Calculated properties

## GaAuCl4 [C2/m, No. 12]
DFT (LDA) results
CBM effective mass: 0.39 m₀

## Pb2Cs2I3Br3 [Pmm2, No. 25]
revPBE results
CBM effective mass: 0.43 m₀

## titanium dioxide [P3221, No. 154], biaxially strained by +0.8% in the (0001) plane
DFT-PBEsol results
CBM effective mass: 1.14 m₀
measured: unstrained TiO2 (anatase, I41/amd): electron mass 1 m_e (approximate)

## BiInGa2O6 [P-3m1]
DFT-PBEsol results
CBM effective mass: 0.24 m₀

## CHfSiO6 [P1, No. 1], (100)-plane biaxial strain: +3%, cell clamped out of plane
DFT-PBE results
CBM effective mass: 1.97 m₀

## In3ScO6 [R32, No. 155], R32 chemical order, 50% hetero-pairs
WC results
CBM effective mass: 0.24 m₀

## AlIn2PAs2 [Imm2, No. 44], under +4.5% shear between [010] and [001]
TASK results
CBM effective mass: 0.11 m₀

## ZnBaOSe [Pm, No. 6], biaxially strained by +1.5% in the (001) plane
PW91 results
CBM effective mass: 0.38 m₀

## rock salt strontium telluride [Fm-3m, No. 225], biaxially strained by +1.6% in the (001) plane
DFT (LDA) results
remark: doubtful
CBM effective mass: 0.34 m₀

## InYN2 [R-3m, No. 166]
RPBE results
CBM effective mass: 0.17 m₀

## CdMn2ZnTe4 [R3m], -0.8% uniaxial strain along [11-20]
PW91 results
remark: doubtful
CBM effective mass: 0.82 m₀

## cuprous chromite [C2/m, No. 12], +2.4% uniaxial deformation along [001], cell otherwise fixed
DFT-PBEsol results
CBM effective mass: 0.91 m₀

## InAuO3 [C2/c, No. 15], biaxially strained by -1% in the (010) plane
DFT-PBE results
CBM effective mass: 1.04 m₀

## Si2GeN4 [P21/m, No. 11], +2% uniaxial deformation along [100], cell otherwise fixed
GFN1-xTB (tight binding) results
CBM effective mass: 1.08 m₀

## magnesium zirconate [Cm, No. 8], biaxially strained by -2.4% in the (001) plane
DFT (r2SCAN) results
remark: doubtful: the result may have an error that comes from the set-up or the analysis
CBM effective mass: 1.60 m₀

## VTa3O10 [Amm2, No. 38]
WC results
CBM effective mass: 1.33 m₀

## HZO [R-3m, No. 166]
DFT-PBEsol results
CBM effective mass: 0.83 m₀

## cubic BaTiO3 [Pm-3m], +1% uniaxial strain along [001]
DFT-PBEsol results
CBM effective mass: 0.55 m₀
measured: unstrained BaTiO3 (phase not stated): electron mass 10 m_e (smallest effective mass, slightly oxygen-deficient)

## wurtz-stannite SnCdLi2S4, biaxially strained by +3% in the (010) plane
DFT-PBEsol results
CBM effective mass: 0.25 m₀

## YScAlN3 [Amm2]
mBJ results
CBM effective mass: 0.44 m₀

## lithium calcium germanate [I-42m, No. 121], biaxially strained by -1.5% in the (001) plane
DFT-PBE results
CBM effective mass: 0.48 m₀

## Ta2NaKO6 [P4/mmm, No. 123]
DFT-PBE results
remark: doubtful
CBM effective mass: 0.41 m₀

## copper(I) tetrabromoaluminate [Cmmm, No. 65]
PBE+D3(BJ) results
CBM effective mass: 0.30 m₀

## 3R-MoSe2 [R3m], +1.5% biaxial strain in the (0001) plane
rev-vdW-DF2 results
remark: doubtful
CBM effective mass: 0.77 m₀
measured: MoSe2 (1H monolayer, P63/mmc): electron mass 0.8 m_e (monolayer, temperature dependence of Shubnikov-de Haas oscillation amplitude)

## InGaAl2O6 [Cm]
WC results
CBM effective mass: 0.29 m₀

## Pb6SSe4Te [P-6m2]
DFT-PBE results
CBM effective mass: 0.25 m₀

## glaserite-type NaK3Se2O8 [P-3m1, No. 164], -1.5% uniaxial deformation along [1-100]
SCAN results
CBM effective mass: 0.56 m₀

## Al2InPAs2 [I-4m2, No. 119], at 2 gigapascals
DFT-PBE results
remark: doubtful
CBM effective mass: 0.13 m₀

## strontium aluminum tantalate [P4/mmm, No. 123]
DFT-PBEsol results
CBM effective mass: 0.40 m₀

## ferroelectric orthorhombic hafnium oxide
DFT-PBE results
CBM effective mass: 1.98 m₀

## Mo2W2S7Se [Cm, No. 8]
rev-vdW-DF2 results
remark: doubtful
CBM effective mass: 0.54 m₀

## BaSrZrSnO6 [Pmmm]
DFT-PBE results
CBM effective mass: 0.39 m₀